At the r2SCAN+D3(BJ) level, C18H12N2O2 in C2 (at 4 GPa) shows a mean atomic volume of 8.2 Å^3/atom.
According to WC, Mg₃TeSe₂ in Immm (biaxially strained by -1% in the (010) plane) has a mean atomic volume of 22.3 Å^3/atom.
At the PET-MAD-S 1.6 (machine-learned potential) level, CsPbI₂Br in Pmmm shows a mean atomic volume of 45.6 Å^3/atom. In the lab, CsPbI2Br (P21/m) shows a volume of 48.16 Å³/atom (295 K, diffraction).
According to PET-OMat-S (machine-learned potential), Mn₅CoZn₄ in P4/mmm (remark: doubtful: it relaxed to a cell whose proportions differ from the given one's by over 8%) has a mean atomic volume of 13.4 Å^3/atom.
According to r2SCAN, MnFeCo4Ga2 in P4/mmm has a mean atomic volume of 11.5 Å^3/atom.
According to MACE-MPA-0 (machine-learned potential), UFe₂Ge₂ in I4/mmm has a mean atomic volume of 15.9 Å^3/atom.
At the r2SCAN level, CuPt₂NiAl₄ in Cmmm shows a mean atomic volume of 13.4 Å^3/atom.
According to r2SCAN, LaSO in Cmce (biaxially strained by -3.6% in the (010) plane) has a mean atomic volume of 18.6 Å^3/atom. In experiments on unstrained LaSO (Cmce), the volume is 19.43 Å³/atom (diffraction).
At the PBEsol level, Al₄B₂P₅Sb in P3m1 shows a mean atomic volume of 18.4 Å^3/atom.
At the optB86b-vdW level, Nb3B4 in Immm shows a mean atomic volume of 10.5 Å^3/atom. In the lab, it shows a volume of 10.97 Å³/atom (diffraction).
At the r2SCAN+D3(BJ) level, CH₃N₃O₂S in P1̄ (uniaxially strained by +1% along [001]) shows a mean atomic volume of 11.1 Å^3/atom. When unstrained CH3N3O2S (P-1) is measured, the volume is 11.45 Å³/atom (120 K, diffraction).
At the MEAM (force field) level, MnFe₂Ni₈ in C2/m (uniaxially strained by +3.6% along [100]) shows a mean atomic volume of 11.4 Å^3/atom.
At the PBEsol level, CsUCuSe₃ in Cmcm (biaxially strained by +1% in the (100) plane) shows a mean atomic volume of 28.4 Å^3/atom. When unstrained CsUCuSe3 (Cmcm) is measured, the volume is 29.22 Å³/atom (153 K, diffraction).
At the MACE-MPA-0 (machine-learned potential) level, MnRuSi4 in P4/mmm shows a mean atomic volume of 13.7 Å^3/atom.
According to PBEsol, Ag3InSnBi in R3 has a mean atomic volume of 21.7 Å^3/atom.
At the MACE-MPA-0 (machine-learned potential) level, Ru₂Co₄PtGeSi₄ in I4mm shows a mean atomic volume of 12.0 Å^3/atom.
At the HSE06+D3(BJ) level, WReS₂Te₂ in Cm (at 4 GPa) shows a mean atomic volume of 18.9 Å^3/atom.
At the SG4 level, Nb₁₂As₃P in Fm3̄ shows a mean atomic volume of 16.2 Å^3/atom.
At the MACE-MPA-0 (machine-learned potential) level, 87R-SiC (uniaxially strained by +1.5% along [11̄00]) shows a mean atomic volume of 10.7 Å^3/atom. In the lab, unstrained SiC (R3m) shows a volume of 10.35 Å³/atom (diffraction).
At the HSE06 level, ScNiLiAl in F4̄3m shows a mean atomic volume of 14.6 Å^3/atom.
According to r2SCAN, SrIr2B2 in Fddd (+1.5% biaxial strain in the (001) plane) has a mean atomic volume of 15.6 Å^3/atom. As measured, unstrained SrIr2B2 (Fddd) has a volume of 15.19 Å³/atom (diffraction).
At the r2SCAN level, Ru₃ZnSi₂ in P4/mmm (at 12 GPa) shows a mean atomic volume of 12.2 Å^3/atom.
At the rev-vdW-DF2 level, HfZr2S3Te3 in Cm (-2.4% biaxial strain in the (001) plane) shows a mean atomic volume of 25.4 Å^3/atom.
According to PBEsol, BaFe₄O₇ in P6₃/m (remark: not the ground state; doubtful) has a mean atomic volume of 12.1 Å^3/atom. In experiments on it, the volume is 13.27 Å³/atom (diffraction).